DFT results

- Sb₂SSeTe (No. 160), two-dimensional crystal, 2 monolayers: HSE06 hybrid DFT calculated smallest valence-to-conduction band gap at the same k-point 0.555 eV
- beta-GaAlO₃, (100) facet, 5.9 Å thick film: HSE06@PBE calculated smallest valence-to-conduction band gap at the same k-point 5.033 eV [expt.: GaAlO3 (alloy, R-3c): band gap = 6.45 eV (film, XPS energy-loss onset)]
- GeSi₃ (No. 26): r2SCAN meta-GGA calculated smallest valence-to-conduction band gap at the same k-point 0.614 eV
- KNaI₂ (No. 166), (112̄0) facet, 7.1 Å thick film: PW91 calculated smallest valence-to-conduction band gap at the same k-point 3.403 eV